According to r2SCAN meta-GGA, Ag2AlBSe4 in I-4 has a calculated least direct gap of 1.85 eV. According to HSE06 hybrid DFT, orthorhombic Sb2O2Se in Pnnm, no. 58 has a calculated least direct gap of 1.66 eV, a density of 6.57 g/cm³ and an energy above competing phases of 156 meV/atom. At the HSE06 hybrid DFT level, orthorhombic-I hafnium dioxide in Pbca, no. 61 shows a calculated least direct gap of 6.13 eV. Experiment gives HfO2 (monoclinic, P21/c) a smallest direct gap of 5.61 eV (powder, 300 K, diffuse reflectance). According to HSE06 hybrid DFT, monoclinic InCdAgS3 in Cm, no. 8 has a calculated least direct gap of 1.24 eV and a calculated band gap with spin-orbit coupling of 1.23 eV. According to HSE06 hybrid DFT, orthorhombic Hf2N2S in Immm, no. 71 has a calculated least direct gap of 3.20 eV. At the HSE06 hybrid DFT level, CaHg2Se2S in Cmc21 shows a calculated least direct gap of 1.57 eV and a calculated band gap with spin-orbit coupling of 1.47 eV. According to HSE06 hybrid DFT, orthorhombic NaCsS3 in Cmc21, no. 36 has a calculated least direct gap of 2.58 eV and a calculated band gap with spin-orbit coupling of 2.52 eV. According to HSE06 hybrid DFT, monoclinic Au2Cs3Br11 in P21/c, no. 14 has a calculated least direct gap of 2.24 eV and a calculated band gap with spin-orbit coupling of 2.10 eV.